First-principles data

Q: What does vdW-DF2 give for ScF3 (Pm-3m)?
A: The atomic volume is 17 Å^3/atom.
Measurements on ScF3 (Pm-3m) find a volume of 16.15 Å³/atom (300 K, diffraction).

Q: What does PBEsol give for TiBi2AlO6 (R3) (+1.5% shear strain between [11-20] and [0001])?
A: The mean nearest-neighbour (NN) spacing is 2.004 Å, the shortest Bi–X distance (X in the first shell) is 2.348 Å and the longest Bi bond length in the first coordination shell is 2.506 Å.

Q: What does PBEsol give for AlO₄Ta (Cmc2₁, No. 36) (biaxially strained by +0.75% in the (001) plane)?
A: The atomic volume is 12 Å^3/atom.
Measurements on unstrained AlO4Ta (C2/m) find a volume of 11.73 Å³/atom (diffraction).

Task: estimate the PBEsol result for Be₂S₃SeZn₂ (P3m1, No. 156).
Answer: atomic volume 17 Å^3/atom

Q: What does PBE give for O₃VY (Pnma, No. 62) (initial symmetry P21/c)?
A: The density of electronic states g(E) within roughly 0.4 eV on either side of the Fermi level is 0.473 states/eV per atom, the spin polarization near the Fermi level is 99.63 % and the highest spin moment of any atom is 1.736 μ_B.
In the lab, it shows an ordered moment of 1.6 μB (distorted perovskite, below 71 K, for V, neutron scattering).

Task: estimate the PBE result for CoCuMg₄ (P6₂22, No. 180).
Answer: magnetization M 0.1 Bohr magnetons per atom

Q: What does SevenNet-l3i5 (machine-learned potential) give for Lu3TaO7 (Cmmm)?
A: The ΔEf is -3.4 eV atom⁻¹.

Q: What does r2SCAN give for wurtzite InP (P63mc) (+1.5% uniaxial strain along [0001])?
A: The electron band mass is 0.08 m_0.
In the lab, InP (P63mc) shows an electron mass of 0.078 m_e (nanostructure, along c, magneto-photoluminescence up to 29 T).

Q: What does MACE-MPA-0 (machine-learned potential) give for Ag₂Ga₂ScTa (Pmc2₁, No. 26)?
A: The atomic volume is 18 Å^3/atom.

Q: What does PET-OMat-S (machine-learned potential) give for Fe₃Pt₂Re₃ (Amm2, No. 38) (-1.5% uniaxial strain parallel to [001])?
A: The atomic volume is 14 Å^3/atom.

Q: What does PBEsol give for Co₃RuSi₄ (R3, No. 146) (under +1.8% shear between [1-100] and [0001])?
A: The density of electronic states g(E) within roughly 0.2 eV on either side of the Fermi level is 0.603 states/eV per atom, the spin polarization near the Fermi level is -36.17 %, the highest spin moment of any atom is 0.248 μ_B, the strain energy is 1.247 meV atom⁻¹ and the shear stress component is 1.986 GPa.

Task: estimate the LAK result for TiNbGe2 (Cmmm) (+1.2% shear strain between [010] and [001]).
Answer: density of electronic states g(E) within roughly 0.2 eV on either side of the Fermi level 0.422 states/eV per atom